First-principles data

Q: What does PBEsol give for Mg1 O2 Zn1 (P3m1)?
A: The volume is 11.8 Å³/atom.

Task: estimate the PBEsol result for half-Heusler ScNiSb (F-43m).
Answer: volume 18.3 Å³/atom

When Hf (P63/mmc) is measured, the volume is 22.35 Å³/atom (diffraction).
Q: What does r²SCAN give for Hf (hafnium) (Fm-3m)?
A: The volume is 22.4 Å³/atom.

When unstrained Pt3In (Pm-3m) is measured, the volume is 15.86 Å³/atom (diffraction).
Task: estimate the MACE-MPA-0 (machine-learned potential) result for L12 Pt<sub>3</sub>In (ε<sub>biax</sub> = -1% in the (001) plane).
Answer: volume 16.6 Å³/atom